{"compound": "SiO2", "space_group": "Pnma", "method": "r2SCAN meta-GGA", "remark": "without LO-TO splitting", "ω_max(Γ) [cm-1]": 1020, "experiment": "SiO2 (P42/mnm): highest zone-centre phonon = 966.2 cm⁻¹ (Raman)"}
{"compound": "SrMgAl3", "space_group": "I-4m2", "method": "HSE06 hybrid DFT", "remark": "without LO-TO splitting", "ω_max(Γ) [cm-1]": 354}